Computed values

DFT (LDA) predicts that L12 TiCo₃ (remark: doubtful) has a volume of 10.6 Å³ per atom. In experiments on it, the volume is 11.80 Å³/atom (diffraction). SOGGA11 predicts that Br1 Cs4 F3 (space group #47) (remark: doubtful) has a hole mass (harmonic mean over directions) of 7.949 m_e.